Simulation summary

When rhombohedral ZnAgMgSr (R3m) is calculated with r²SCAN, the mean density of states in a window of roughly ±0.4 eV centred on EF is 0.523 states/eV per atom.

Measurements on bulk PbHfO3 (perovskite, Pbam) find a band gap of 3.4 eV (optical measurement). When a (010)-oriented surface of monoclinic lead hafnate (P21/m) (10.3 Å film) is calculated with HSEsol, the calculated band-gap energy is 3.7 eV.

When tetragonal Pt3MnY2Si4 (P-4m2) is calculated with r²SCAN, the mean density of states in a window of roughly ±0.4 eV centred on EF is 0.482 states/eV per atom.

When a neutral Ni interstitial in GdNiBi (F-43m) (24-atom cell) is calculated with SOGGA, the net μ_spin per cell is 56.08 Bohr magnetons and the largest local magnetic moment (spin contribution) is 6.811 Bohr magnetons.

When a (100)-oriented surface of orthorhombic Zr7Sc (Immm) (7.8 Å film) is calculated with r2SCAN+SOC (remark: doubtful: it includes the strain energy of another functional's geometry), the surface energy γ is 1.9 J m⁻².

We ran r²SCAN on orthorhombic Pd8NbTa3 (Immm) and found that its Nb–neighbour distance averaged over the 10 closest atoms is 2.765 angstrom.

We ran PBEsol on a (100)-oriented surface of monoclinic GaZnAg3Mg (P21/m) (7.4 Å film) and found that its surface energy γ is 1.0 J m⁻².

We ran r²SCAN on a (010)-oriented surface of monoclinic nickel tungstate (P21/c) (4.7 Å film) and found that its ionization potential is 8.0 eV.

We ran HSE06+D3 on an atomically thin sheet of orthorhombic InScS3 (Cmc21) (1 layer) and found that its mean nearest-neighbour distance is 2.466 angstrom, its separation of the outermost nuclei along the surface normal is 7.213 angstrom, its a-axis length is 3.866 angstrom and its unit cell dimension b is 6.321 angstrom.

In experiments on bulk TaRuSi (oI36, Ima2), the band gap is 0 eV (a metal, no gap). We ran HSE06 on the (010) surface of TaRuSi (Pnma) (5.8 Å film) and found that its calculated band-gap energy is 0.0 eV.

We ran v2-sregTM on a neutral W vacancy (V(W)) in orthorhombic WTaSi (Pnma) (24-atom cell) and found that its mean density of states in a window of roughly ±0.4 eV centred on EF is 0.487 states/eV per atom.

We ran r2SCAN+SOC on a (100)-oriented surface of monoclinic Pd5Pt (C2/m) (4.5 Å film) and found that its work function is 5.3 eV.